DFT results

triclinic CuGe12Si16As3 (P1) by HSE06 → calculated minimum vertical gap between the valence and conduction bands 0.73 eV, calculated electronic band gap E_g with SOC included 0.48 eV
chalcopyrite cadmium germanium diarsenide by HSE06 → calculated minimum vertical gap between the valence and conduction bands 0.52 eV, calculated electronic band gap E_g with SOC included 0.46 eV; vs measured: band gap = 0.53 eV, band gap = 0.53 eV
monoclinic Ba2CaUO6 (P21/c) by HSE06 → calculated minimum vertical gap between the valence and conduction bands 4.15 eV
monoclinic K2WO4 (potassium wolframate) (C2/m) by HSE06 → calculated minimum vertical gap between the valence and conduction bands 6.50 eV